First-principles data

hybrid DFT (HSE06) run on Cu3Si in P63/mmc, (0001) surface, 6.1 Å film (remark: doubtful: it includes the strain energy of another functional's geometry) finished: surface energy = 1.17 J/m2
WC run on Ga3 Ni1 Sr1 in I4mm, neutral Ga monovacancy (VGa) (5-fold site), 25-atom cell finished: density of states within about 0.4 eV of the Fermi level = 0.532 states/eV per atom
EAM (force field) run on Pt3 W1 in Pmmn, (100) surface plane, 6.8 Å film finished: surface energy = 1.99 J/m2
hybrid DFT (HSE06) run on BN in F-43m finished: volume = 5.8 Å³/atom; vs measured: volume 5.91 Å³/atom (diffraction)
DFT (PBEsol) run on Ge1 O2 in C2/m, (110) surface plane, 11.3 Å film finished: calculated smallest direct gap = 1.643 eV; vs measured: bulk Ge1 O2 (rutile, P42/mnm): band gap 4.68 eV (10 K, optical absorption)
BEEF-vdW run on Cu1 Pd1 Zn2 in P4/mmm finished: density of states within about 0.4 eV of the Fermi level = 0.334 states/eV per atom
MACE-MPA-0 (machine-learned potential) run on Na2 Nb1 O4 Tl1 in I-42m (remark: doubtful: it relaxed to a cell whose proportions differ from the given one's by over 8%; without LO-TO splitting) finished: highest zone-center phonon frequency = 748 cm-1
DFT (r2SCAN) run on Br1 K1 O3 in R3m, (11-20) surface plane, 11.9 Å film finished: electron affinity = 2.37 eV
mBEEF run on In6 La1 Y2 in P6/mmm finished: density of states within about 0.4 eV of the Fermi level = 0.459 states/eV per atom
WC run on O1 Ta1 in Pm-3m, Sb on the Ta site (SbTa), 1 in 12 (remark: doubtful: the average over energy may be far from the value at the Fermi level itself, and can even change the other way) finished: density of states within about 0.4 eV of the Fermi level = 0.301 states/eV per atom
HSEsol run on Fe3 Ga1 Ta2 in P6_3/mmc, (10-10) surface plane, 12.5 Å film finished: net magnetic moment = 1.19 μB/atom
DFT (r2SCAN) run on Ag2CuAl4 in R3m, Pb substituting for Al (next to 3 Ag, 6 Al and 3 Cu), 1 in 16 finished: substitution energy = 1.34 eV
optB86b-vdW run on CaH12O6Cl2 in P321, neutral H interstitial, 42-atom cell, from the pure elements (remark: doubtful: it includes the strain energy of another functional's geometry) finished: formation energy = 3.65 eV
hybrid DFT (HSE06) run on O1 Ra1 in P6_3/mmc, (11-20) surface plane, 11.6 Å film finished: ionization energy = 2.66 eV
PET-MAD-S 1.6 (machine-learned potential) run on Cd2 Mg1 S2 Te1 in P3m1 finished: bulk modulus = 50 GPa
DFT (PBEsol) run on Br6 Ca2 K1 Na1 in R3 finished: formation energy = -2.02 eV/atom
DFT (r2SCAN) run on A-type Y2O3 in P-3m1, Na substituting for Y, 1 in 18 finished: net spin moment of the cell = 1.949 μB, largest spin moment on one atom = 0.144 μB
DFT-LDA run on In1 Sb3 Sn2 in I4/mmm, Se on the Sb site (SeSb) (next to 1 In and 5 Sn), 1 in 15 (remark: doubtful) finished: density of states within about 0.4 eV of the Fermi level = 0.478 states/eV per atom
optB88-vdW run on Zr4Zn3Al in P4/mmm, neutral Al-on-Zn antisite (site 1 of 2), 32-atom cell, from the pure elements (remark: doubtful: it includes the strain energy of another functional's geometry) finished: formation energy = -0.29 eV
hybrid DFT (HSE06) run on Cs2 F6 Fe1 Rb1 in Fm-3m, (110) surface plane, 6.5 Å film finished: ionization energy = 7.11 eV
DFT (PBEsol) run on Cr1 Ni3 Pt1 in C2/m, (100) surface plane, 6.3 Å film finished: surface energy = 2.38 J/m2
hybrid DFT (HSE06) run on Mo3 Nb2 Ta1 in Pmma, (100) surface plane, 9.1 Å film finished: work function = 4.68 eV
DFT (r2SCAN) run on Ni1 Pt8 in I4/mmm, (100) surface plane, 8.2 Å film (remark: doubtful) finished: surface energy = 2.21 J/m2
LMBJ run on Be3 Hg1 Te4 in P-43m finished: mean electron effective mass = 0.18 m_e